SnMoS<sub>4</sub> [Imma, #74], at 0.5 gigapascals by WC -> volume 22.0 Å³/atom
InGaAs<sub>2</sub> [P3m1, #156], +1.6% isotropic strain within the (0001) plane by MACE-MPA-0 (machine-learned potential) -> volume 27.5 Å³/atom
SrSnS<sub>3</sub> [Amm2, #38] by PET-OMat-S (machine-learned potential) -> volume 25.6 Å³/atom
LaNi<sub>2</sub>Ge<sub>2</sub> [I4/mmm, #139], uniaxial strain ε = +1% along [001] by r²SCAN -> volume 17.4 Å³/atom
Fe<sub>5</sub>Co<sub>3</sub>PtNi [Amm2, #38] by PET-OMat-S (machine-learned potential) -> volume 11.8 Å³/atom
Ga5P2As3 [R3m] by GGA-PBEsol -> volume 21.6 Å³/atom
MnFe<sub>2</sub> [P-3m1, #164], -4.5% isotropic strain within the (0001) plane by LDA -> volume 9.1 Å³/atom
heazlewoodite (Ni<sub>3</sub>S<sub>2</sub>) by GGA-PBE -> volume 13.5 Å³/atom; vs observed: volume 13.50 Å³/atom (diffraction)
Hf<sub>2</sub>Zr<sub>2</sub>NbN<sub>5</sub> [I4/mmm, #139], at 5 gigapascals by GGA-PBE -> volume 11.5 Å³/atom
GaBNAs [P-6m2, #187], at 1 gigapascals by PET-MAD-S 1.6+D3(BJ) (machine-learned potential) -> volume 16.7 Å³/atom
SnGeSi<sub>2</sub>O<sub>8</sub> [Pmmm, #47], +3% isotropic strain within the (001) plane by rigid-ion Morse (force field) -> volume 9.9 Å³/atom
trirutile MgBi<sub>2</sub>O<sub>6</sub> by MACE-MPA-0 (machine-learned potential) -> volume 13.4 Å³/atom
BaSrRuO4 [I4mm], -1.5% biaxial strain in the (001) plane by GGA-PBE -> volume 14.5 Å³/atom
SrFe<sub>2</sub>P<sub>2</sub> [I4/mmm, #139] by GGA-PBEsol -> volume 15.9 Å³/atom
Ti<sub>3</sub>Pd<sub>3</sub>GeSi<sub>2</sub> [P-62m, #189], -3.6% isotropic strain within the (0001) plane by GGA-PBE -> volume 14.8 Å³/atom
Pd by r²SCAN -> volume 15.0 Å³/atom; vs observed: volume 14.75 Å³/atom (diffraction)
Ag<sub>4</sub>LiF<sub>5</sub> [R-3m, #166] by GGA-PBEsol -> volume 12.4 Å³/atom
Pb<sub>3</sub>ZrSn<sub>2</sub>O<sub>9</sub> [Pmm2, #25] by MACE-MPA-0 (machine-learned potential) -> volume 14.6 Å³/atom
Sr<sub>3</sub>Ti<sub>2</sub>SnO<sub>9</sub> [P4/mmm, #123], uniaxial strain ε = -0.8% along [001] by GGA-PBEsol -> volume 12.3 Å³/atom
HfPtSi [Pnma, #62] by GGA-PBEsol -> volume 15.8 Å³/atom; vs observed: volume 15.91 Å³/atom (diffraction)
W by r²SCAN -> volume 15.7 Å³/atom; vs observed: volume 15.85 Å³/atom (diffraction)
Tl<sub>5</sub>Te<sub>3</sub> [I4/mcm, #140], +1% isotropic strain within the (100) plane by PET-OMat-S (machine-learned potential) -> volume 34.0 Å³/atom; vs observed: unstrained Tl5Te3 (I4/mcm): volume 31.37 Å³/atom (diffraction)
Ta<sub>2</sub>NbW<sub>2</sub>C<sub>5</sub> [R-3m, #166], at 7.5 gigapascals by GGA-PBE -> volume 10.7 Å³/atom
Na2SnBr3I3 [Fmm2] by LDA (remark: doubtful: it relaxed to a cell whose proportions differ from the given one's by over 8%) -> volume 36.7 Å³/atom